With PBE, we obtain for a sheet of GeBiSbTe4 (uniaxially strained in-plane by -2%, normal to a shortest lattice vector) an elastic strain energy of 2.370 meV/atom and a uniaxial stress (tension positive) of -1.583 N/m.
With GLLB-SC, we obtain for Cs2PtBr6 in No. 225 a calculated band gap of 2.66 eV. Experimentally, it has an optical gap of 1.88 eV (powder).
Calculations on SnBi2Se4 in No. 119 with r²SCAN (remark: doubtful: it includes the strain energy of another functional's geometry) yield a formation energy per atom of -0.34 eV/atom.
Calculations on HgZnS2 in No. 156 with Stillinger-Weber (force field) yield a lowest Γ-point phonon frequency excluding acoustic modes (imaginary reported as negative) of 74.52 cm-1.
With SevenNet-0 (machine-learned potential), we obtain for FeAsI in No. 31 a lowest Γ-point phonon frequency excluding acoustic modes (imaginary reported as negative) of 86.04 cm-1.
With LDA, we obtain for a sheet of Sb4S3SeTe2 (+1% uniaxial strain along a shortest lattice vector) (remark: doubtful) an IP of 5.30 eV.
Calculations on Cd3SeTe2 in No. 44 ((001) biaxial strain, ε = +0.75%) with PBE yield a mh* (harmonic average over directions) of 0.117 mₑ, an elastic strain energy of 0.486 meV/atom and a direction-averaged in-plane stress σip (positive for tension) of 0.294 GPa.
With r²SCAN, we obtain for SnGePb6 in No. 111 ((001) biaxial strain, ε = -0.75%) a strain component in the direction normal to (001) of 0.881 %.
Calculations on Au2CuIn3Sn6 in P3m1 (-0.8% biaxial strain in the (0001) plane) with PBEsol yield an average DOS within approximately ±0.4 eV of the Fermi level of 0.445 states/eV per atom and a direction-averaged in-plane stress σip (positive for tension) of -0.752 GPa.
With PBEsol, we obtain for La2RuAlO6 in No. 87 ((001) biaxial strain, ε = +0.5%) a strain component in the direction normal to (001) of -0.388 %.
Calculations on Cd2OTe in P3m1 with RPBE yield an average DOS within approximately ±0.2 eV of the Fermi level of 0.242 states/eV per atom and an average band velocity magnitude at EF of 3.235 10⁵ m/s.
Calculations on SrBaRu2O6 in No. 123 with MACE-MPA-0 (machine-learned potential) yield a lowest Γ-point phonon frequency excluding acoustic modes (imaginary reported as negative) of 71.68 cm-1.
With PBE, we obtain for Mg2ZrHfO6 in P4/mmm a c33 of 341.5 GPa, a c44 of 47.15 GPa, a νH of 0.306, a longitudinal sound velocity vl (polycrystalline) of 7.191 km/s, a speed of sound (shear waves, polycrystal) of 3.801 km/s and a Debye temperature ΘD from the average sound velocity of 529.1 K.
With PBEsol, we obtain for Hf2P in No. 189 ((0001) biaxial strain, ε = -1.5%) an average volume per atom of 17.1 A^3/atom.
With MACE-MPA-0 (machine-learned potential), we obtain for a sheet of ZrSnS4 a mean 2D Young's modulus of 64.78 N/m.
With PET-MAD-S 1.6 (machine-learned potential), we obtain for In5P2As2Sb in No. 44 a K0 of 56 GPa.
With PBEsol, we obtain for Pb5S4Te in I4/m a lattice parameter a of 9.483 Å, a unit-cell edge length c of 6.040 Å, a volumetric mass density of 7.899 g/cm³ and a nearest-neighbor distance averaged over all atoms of 2.909 Å.
With PW91, we obtain for InGaNSb in No. 160 (remark: doubtful) an average band velocity magnitude at EF of 4.365 10⁵ m/s.
With rev-vdW-DF2, we obtain for Ge2BiGaTe5 in P3m1 a formation energy per atom of -0.14 eV/atom.
With PET-MAD-S 1.6 (machine-learned potential), we obtain for SnGeSi in Cm a formation energy per atom of 0.08 eV/atom.
With PBEsol, we obtain for a sheet of SnGePCl (+1.5% in-plane biaxial strain) an IP of 5.59 eV.
With PBEsol, we obtain for BaCaTi2O6 in No. 38 (lattice fixed to that of BaSrTi2O6) a nearest-neighbor distance averaged over all atoms of 2.027 Å and an average of the 12 shortest interatomic distances from the Ca site of 2.761 Å.
With r²SCAN, we obtain for L12 Ni3Si (P = 2.5 GPa) (remark: doubtful) an average DOS within approximately ±0.2 eV of the Fermi level of 0.454 states/eV per atom.
Calculations on CaMn2Sb2 in No. 164 with r²SCAN yield an average volume per atom of 26.5 A^3/atom.